Simulation summary

| crystal | symmetry | case | functional | remark | electron affinity [eV] | observed |
|---|---|---|---|---|---|---|
| CuPt-ordered In0.5Ga0.5Sb(11-20) surface | #160 | 4.5 Å slab | HSE06+D3(BJ) | - | 3.53 | - |
| trigonal ordered GaSe0.5S0.5 | #156 | 2D slab, 2-layer | DFT (LDA) | doubtful | 3.75 | - |
| vacancy-ordered double perovskite Rb2TiCl6(111) surface | #225 | 17.7 Å slab | WC | - | 4.37 | - |
| orthorhombic InI(010) surface | #63 | 18.6 Å slab | HSE06@PBE | - | 3.05 | - |
| SnGeSeTe | Pmc21 | sheet, 2 layers | rev-vdW-DF2 | doubtful | 3.68 | - |
| B4 ZnO(10-10) surface | - | 5.7 Å slab | HSE06@PBE | - | 4.45 | electron affinity 4.6 eV ((10-10) face) |
| stishovite (SiO2) | #136 | (100) surface plane, 6.3 Å slab | r²SCAN+rVV10 | - | 3.80 | SiO2 (amorphous): electron affinity 0.9 eV (298 K) |
| trigonal ordered In0.5Ga0.5As(11-20) surface | #156 | 8.4 Å slab | HSE06+D3(BJ) | - | 3.75 | - |
| GaP | - | (11-20)-cut slab, around 8 Å in thickness | r²SCAN+rVV10 | - | 3.82 | - |
| rhombohedral ordered GaP0.4As0.6(11-20) surface | #160 | 4.0 Å slab | PBE+D3 | - | 3.46 | - |
| In2GaAs3 | I-4m2 | (100) surface, 8.4 Å film | PW91 | - | 4.04 | - |
| monoclinic In2GaSb2As(010) surface | #8 | 9.0 Å slab | HSE06+D3(BJ) | - | 3.67 | - |
| monoclinic ordered CdS0.75Se0.25(010) surface | #8 | 4.2 Å slab | PBE0@PBE | - | 3.23 | - |
| monoclinic ordered Mg0.25Cd0.5Zn0.25Te(010) surface | #8 | 6.9 Å slab | PBE0@PBE | - | 3.14 | - |
| ordered Mo0.25W0.75Te2 | - | 2D slab | hybrid DFT (HSE06) | - | 3.35 | - |
| monoclinic Na2Zn2S3(010) surface | #14 | 3.5 Å slab | DFT (PBEsol) | - | 2.18 | - |
| SnGe | P3m1 | (11-20) surface, 8.6 Å film, hydrogen-capped | DFT (r2SCAN) | - | 3.83 | - |
| trigonal ordered AlP0.5As0.5(11-20) surface | #156 | 4.0 Å slab | DFT (PBE) | - | 3.72 | - |
| tetragonal Na2CdSnS4(001) surface | #121 | 6.6 Å slab | HSE06@PBE | - | 5.66 | - |
| monoclinic In2Si2O7(110) surface | #12 | 5.2 Å slab | DFT (PBE) | - | 5.23 | - |
| tetragonal ordered Mg0.2Hg0.8Te(100) surface | #119 | 6.9 Å slab | DFT (PBE) | - | 3.75 | - |
| orthorhombic SnO | #31 | 2D slab, 1L | PBE+D3(BJ) | - | 2.85 | SnO (P4/nmm): electron affinity 3.8 eV (printed film about 4 nm thick, UPS) |
| LiH | Fm-3m | (110) surface, 9.8 Å film | PBE+D4 | - | 1.17 | - |
| rutile TiO2(101) surface | #136 | 9.9 Å slab | HSE03 | - | 4.18 | TiO2 (rutile, P42/mnm): electron affinity 4 eV (single crystal, vacuum-reduced n-type, derived using Au work function 4.9 eV, Au Schottky barrier height) |
| monoclinic Bi4Sb2Te9 | #12 | 2D slab, 2-layer | PBEsol+D3(BJ) | - | 4.25 | - |
| WSSe | R3m | sheet, 1 layer | DFT (LDA) | doubtful | 3.49 | - |
| rhombohedral Al2CS(11-20) surface | #166 | 9.6 Å slab | DFT (PBEsol) | - | 4.65 | - |
| CuZnO2 | - | (110) film, about 8 Å thick ({110} on the underlying tetragonal axes), with Pb for the outermost Cu | optB88-vdW | doubtful: the run may have ended in a false, metastable or unconverged electronic or spin state | 4.37 | - |
| tetragonal Pb4SnSe5(100) surface | #139 | 4.4 Å slab | DFT (r2SCAN) | - | 3.28 | - |
| orthorhombic Ge2N2O(010) surface | #36 | 11.6 Å slab | PBE+D3 | - | 4.74 | - |
| monoclinic AgO(001) surface | - | 10.7 Å slab | PBE+D3(BJ) | - | 5.76 | - |
| CdHgSTe | P3m1 | (11-20) surface, 4.4 Å film | DFT (PBEsol) | - | 3.76 | - |